DFT results

In experiments on unstrained BAsO4 (I-4), the volume is 11.26 Å³/atom (diffraction). With PBE+D3(BJ), we obtain for cristobalite-type boron arsenate (biaxial ε_∥ = +0.5%, (001) plane) a volume of 11.6 A^3/atom. Calculations on half-Heusler lithium zinc arsenide with GGA-PBEsol yield a volume of 17.0 A^3/atom. In the lab, BaFe2P2 (I4/mmm) shows a volume of 18.35 Å³/atom (diffraction). With GGA-PBEsol, we obtain for BaFe2P2 [I4/mmm] a volume of 17.2 A^3/atom. Calculations on B2 IrAl [Pm-3m, #221] with CHGNet 0.3.0 (machine-learned potential) yield a volume of 13.7 A^3/atom.